Na₂ZrNbSi₂O₈(PO₄) (Cc, #9)
functional: hybrid DFT (HSE06)
calculated least direct gap: 4.59 eV

Ag₂HfBr₆ (R3̄, #148)
functional: hybrid DFT (HSE06)
calculated least direct gap: 3.49 eV

CdInBr₃ (Pnma, #62)
functional: hybrid DFT (HSE06)
calculated least direct gap: 3.07 eV
calculated band gap with spin-orbit coupling: 2.83 eV

orthorhombic perovskite thulium orthoferrite
functional: hybrid DFT (HSE06)
remark: 4f levels left out
calculated least direct gap: 3.67 eV

ordoñezite (zinc antimonate)
functional: hybrid DFT (HSE06)
calculated least direct gap: 2.72 eV
calculated band gap with spin-orbit coupling: 2.72 eV
measured: optical gap = 3.38 eV (the weak onset of a forbidden direct transition, at an unstated temperature, from a Tauc plot, on a single crystal)

hafnium carbodiimide (Pbcn, #60)
functional: hybrid DFT (HSE06)
calculated least direct gap: 3.85 eV

Tl4Si5O12 (C2/c)
functional: hybrid DFT (HSE06)
calculated least direct gap: 4.16 eV

Ba₂InRuO₆ (P3̄m1, #164)
functional: hybrid DFT (HSE06)
calculated least direct gap: 2.66 eV
calculated band gap with spin-orbit coupling: 2.55 eV

La₃AgSnSe₇ (P6₃, #173)
functional: hybrid DFT (HSE06)
calculated least direct gap: 2.33 eV

CsTmW₂O₈ (C2/c, #15)
functional: hybrid DFT (HSE06)
remark: 4f levels left out
calculated least direct gap: 5.01 eV
calculated band gap with spin-orbit coupling: 4.95 eV

Pb₂Mn₂CrO₉ (P1̄, #2)
functional: r2SCAN+U
calculated least direct gap: 1.82 eV
calculated band gap with spin-orbit coupling: 1.71 eV

cadmium selenide (P6₃mc, #186)
functional: hybrid DFT (HSE06)
calculated least direct gap: 1.54 eV
measured: CdSe (α, P63mc): band gap = 1.74 eV (298 K)

ilmenite-type TlSbO₃
functional: hybrid DFT (HSE06)
calculated least direct gap: 3.51 eV

silver hexafluorophosphate (Fm3̄m, #225)
functional: hybrid DFT (HSE06)
calculated least direct gap: 5.43 eV

strontium zirconium oxide (Pnma, #62)
functional: hybrid DFT (HSE06)
calculated least direct gap: 5.37 eV
calculated band gap with spin-orbit coupling: 5.34 eV

Rb2MgCl4 (I4/mmm)
functional: hybrid DFT (HSE06)
calculated least direct gap: 6.58 eV

ZnGaAlO₄ (Imma, #74)
functional: hybrid DFT (HSE06)
calculated least direct gap: 5.17 eV
density: 5.43 g/cm³
energy above competing phases: 7 meV/atom

Sm4O4Se3 (Amm2)
functional: hybrid DFT (HSE06)
remark: 4f levels left out
calculated least direct gap: 2.14 eV
measured: band gap = 1.9 eV (diffuse reflectance)

chromium(II) orthosilicate (Fddd, #70)
functional: hybrid DFT (HSE06)
calculated least direct gap: 4.16 eV

MgSc₂Si₂O₈ (P2₁/c, #14)
functional: hybrid DFT (HSE06)
calculated least direct gap: 6.63 eV

monticellite (calcium magnesium orthosilicate)
functional: hybrid DFT (HSE06)
calculated least direct gap: 6.52 eV
density: 3.05 g/cm³
energy above competing phases: -17 meV/atom
measured: density = 3.03 g/cm³ (olivine)

LiGaSe2 (Pna21)
functional: hybrid DFT (HSE06)
calculated least direct gap: 3.26 eV
calculated band gap with spin-orbit coupling: 3.15 eV
measured: band gap = 3.65 eV (single crystal, 298 K)

ZnAl2Te4 (I-4)
functional: hybrid DFT (HSE06)
calculated least direct gap: 2.53 eV
calculated band gap with spin-orbit coupling: 2.24 eV
density: 4.80 g/cm³
energy above competing phases: -10 meV/atom
measured: density = 4.95 g/cm³ (defect chalcopyrite, structure assignment uncertain)

Ga₅As₃Te₃ (Pc, #7)
functional: hybrid DFT (HSE06)
calculated least direct gap: 0.48 eV
calculated band gap with spin-orbit coupling: 0.34 eV

Mg₂Ge₃O₈ (C2/m, #12)
functional: hybrid DFT (HSE06)
calculated least direct gap: 5.66 eV
calculated band gap with spin-orbit coupling: 5.38 eV

LiNi₂O₄ (Imma, #74)
functional: r2SCAN+U
calculated least direct gap: 0.85 eV

Sr₂ZnP₂ (Cmc2₁, #36), no spin
functional: HSEsol
calculated least direct gap: 1.55 eV
density: 4.09 g/cm³

Ca₁₂RuV₇O₃₂ (P1, #1)
functional: hybrid DFT (HSE06)
calculated least direct gap: 2.33 eV

manganese(III) oxychloride (P2₁/m, #11)
functional: hybrid DFT (HSE06)
calculated least direct gap: 2.60 eV

Cu2HgSiSe2S2 (C2)
functional: hybrid DFT (HSE06)
calculated least direct gap: 1.20 eV
calculated band gap with spin-orbit coupling: 1.19 eV

Na₄MgF₆ (R3̄c, #167)
functional: hybrid DFT (HSE06)
calculated least direct gap: 8.62 eV

post-perovskite magnesium metagermanate (Cmcm, #63)
functional: hybrid DFT (HSE06)
calculated least direct gap: 4.72 eV
measured: MgGeO3 (Pbca): optical gap = 5.68 eV (polycrystal, 295 K, diffuse reflectance)